Calculated properties

Task: estimate the rev-vdW-DF2 result for Al3RhS6 in R3.
Answer: cell volume per atom 17 Å3/atom

Q: What does r2SCAN give for Nb2Hf2C3As in P63/mmc?
A: The cell volume per atom is 13 Å3/atom.

Task: estimate the r2SCAN result for Ca3SiO5 in P4/ncc.
Answer: cell volume per atom 13 Å3/atom
When Ca3SiO5 (Cm) is measured, the volume is 13.36 Å³/atom (diffraction).

Task: estimate the r2SCAN+rVV10 result for AlMgSbSe in R3m.
Answer: cell volume per atom 28 Å3/atom

Task: estimate the r2SCAN result for HfAu7 in Fm-3m.
Answer: cell volume per atom 18 Å3/atom

Q: What does r2SCAN give for BiY13BaK12S25 in P1?
A: The cell volume per atom is 26 Å3/atom.

Task: estimate the r2SCAN+rVV10 result for In4Se5S in I-4m2.
Answer: cell volume per atom 26 Å3/atom

Task: estimate the r2SCAN result for CuPd3RhSc5 in P4/nmm.
Answer: cell volume per atom 18 Å3/atom

Task: estimate the r2SCAN result for BeNi2B3 in Cmcm.
Answer: cell volume per atom 8 Å3/atom

Task: estimate the r2SCAN result for CuPt2Pd2 in P-3m1.
Answer: cell volume per atom 14 Å3/atom

Task: estimate the r2SCAN result for Sc2Te3 in C2/m.
Answer: cell volume per atom 30 Å3/atom
When Sc2Te3 (Fddd) is measured, the volume is 29.41 Å³/atom (298 K, diffraction).

Task: estimate the r2SCAN result for CrB-type SrGe in Cmcm.
Answer: cell volume per atom 29 Å3/atom
In the lab, it shows a volume of 28.46 Å³/atom (diffraction).

Task: estimate the r2SCAN+rVV10 result for HfMgY2Te6 in P-31m.
Answer: cell volume per atom 32 Å3/atom

Q: What does r2SCAN+rVV10 give for Cs3SeS4 in C2/m?
A: The cell volume per atom is 36 Å3/atom.

Q: What does r2SCAN give for HfZr3Fe6Al2 in Cm?
A: The cell volume per atom is 16 Å3/atom.

Task: estimate the r2SCAN+rVV10 result for CdIn2GeP4 in I-42m.
Answer: cell volume per atom 24 Å3/atom